Calculated properties

At the r2SCAN level, the (11-20) surface of BaCuSb (space group P63/mmc) (9.1 Å film) shows a calculated minimum vertical band gap of 0.900 eV.

At the HSE06 level, a (11-20) film of FrLuSe2 (about 8 Å thick (on the ordered crystal's own axes)) shows a calculated minimum vertical band gap of 2.807 eV.

At the HSE06 level, the CuCsSe(100) surface (space group Cmcm) (5.4 Å thick layer) shows a calculated minimum vertical band gap of 2.215 eV.

At the PBEsol level, the (010) surface of ScInZnSe3 (space group P21/m) (5.8 Å film) shows a calculated minimum vertical band gap of 1.179 eV.

At the r2SCAN level, the PbTe2(001) surface (space group Pnnm) (11.8 Å thick layer) shows a calculated minimum vertical band gap of 0.291 eV.

At the HSEsol level, PtSn2Se6 (space group P-31m) shows a calculated minimum vertical band gap of 1.663 eV.

According to HISS, a sheet of Bi2Se2Te (space group R3m) (1 layer) has a calculated minimum vertical band gap of 1.904 eV and an orientationally averaged effective hole mass (harmonic average) of 0.384 mₑ. Experiment gives bulk Bi2Se2Te (alloy, R-3m) a band gap of 0.25 eV (ARPES at 10-80 K).

At the HSE06 level, the orthorhombic KCN(001) surface (space group Pmmn) (15.8 Å thick layer) shows a calculated minimum vertical band gap of 6.593 eV.